{"formula": "Ag6TaNbS8", "sg": "P-4m2, no. 115", "case": "Nb_Ag^{0} defect (site 2 of 3), 32 atoms/cell", "xc": "HSE06", "calculated HOMO-LUMO gap [eV]": 1.248}
{"formula": "AlB2-type TaB2", "sg": "P6/mmm, no. 191", "case": "Ce_Ta defect, 12.5% Ce doping", "xc": "optB88-vdW", "density of electronic states g(E) within roughly 0.4 eV on either side of the Fermi level [states/eV per atom]": 0.358}
{"formula": "CdHg4SeTe4", "sg": "Imm2", "xc": "PBEsol", "remark": "without LO-TO splitting", "highest-frequency Γ mode without LO–TO splitting [1/cm]": 153}
{"formula": "Ta2NbVN4", "sg": "P-6m2", "case": "(11-20) surface, 7.2 Å film", "xc": "r2SCAN+rVV10", "remark": "doubtful: it includes the strain energy of another functional's geometry", "surface energy [J/m²]": 3.41}
{"formula": "SnGeS2Se2", "sg": "P21/m, no. 11", "xc": "rev-vdW-DF2", "CBM effective mass [m0]": 0.28}
{"formula": "Ca2CdBi2", "sg": "Cmc21, no. 36", "case": "(010) surface plane, t_film = 17.5 Å", "xc": "HISS", "ionization potential (IP) [eV]": 3.44}
{"formula": "WNi4", "sg": "I4/m", "xc": "HSE06", "average volume per atom [Å³/atom]": 11.3, "lab value": "volume 11.67 Å³/atom (diffraction)"}
{"formula": "Al12Si", "sg": "Im-3, no. 204", "case": "(001) surface plane, t_film = 7.6 Å", "xc": "HSE06", "vacuum work function [eV]": 4.14}
{"formula": "ScPd5Zn4", "sg": "P4/mmm, no. 123", "xc": "SOGGA", "calculated bandgap energy [eV]": 0.00}
{"formula": "TiCuAl4", "sg": "I4/mmm", "xc": "PBEsol", "density of electronic states g(E) within roughly 0.4 eV on either side of the Fermi level [states/eV per atom]": 0.820}
{"formula": "triclinic CuWO4", "sg": "P-1", "case": "Ir substituting for Cu, 1 in 4", "xc": "HSE06", "remark": "not the ground state", "density of electronic states g(E) within roughly 0.4 eV on either side of the Fermi level [states/eV per atom]": 0.015, "M_tot per cell [μ_B]": 2, "largest on-site spin moment [μ_B]": 0.794}
{"formula": "AgFeS2O8", "sg": "C2/m, no. 12", "xc": "PBEsol", "remark": "not the ground state", "largest on-site spin moment [μ_B]": 3.890}
{"formula": "B-type Y2O3", "case": "H_O defect (site 5 of 5), on 1 of 18 sublattice sites", "xc": "r2SCAN+D3(BJ)", "remark": "doubtful: it includes the strain energy of another functional's geometry", "substitutional energy [eV]": 6.37}
{"formula": "Ga2SnTe", "sg": "I-42d, no. 122", "case": "Cd_Ga defect, 12.5% Cd doping", "xc": "HSE06", "calculated HOMO-LUMO gap [eV]": 0.000}
{"formula": "Mg3Y3PtPd2", "sg": "P-62m", "case": "(10-10) surface, 19.0 Å film", "xc": "MS-PBEl", "remark": "doubtful: it includes the strain energy of another functional's geometry", "surface energy [J/m²]": 1.18}
{"formula": "Hf4S7Se", "case": "Vac_Hf^{0} defect (site 2 of 4) in a sheet, 36 atoms/cell", "xc": "r2SCAN", "remark": "doubtful: the moment doesn't fit the electron count, so bands are partly filled on this k-mesh", "M_tot per cell [μ_B]": 1, "largest on-site spin moment [μ_B]": 0.338}